Formula & Symmetry & System & Method & Cell volume per atom [A^3/atom] & lab value \\
\hline
NaBiO₃ (sodium metabismuthate) & #161 & initial space group R3c & SevenNet-0 (machine-learned potential) & 13.9 & NaBiO3 (R-3): volume 14.31 Å³/atom (diffraction) \\
CuSnF₆ & #148 & - & CHGNet 0.3.0 (machine-learned potential) & 13.9 & volume 13.12 Å³/atom (diffraction) \\
ordered InSe₀.₅S₀.₅ & #187 & - & revPBE+D3(BJ) & 27.0 & - \\
thortveitite-type cadmium diarsenate & - & - & PBEsol & 13.7 & volume 13.55 Å³/atom (293 K, diffraction) \\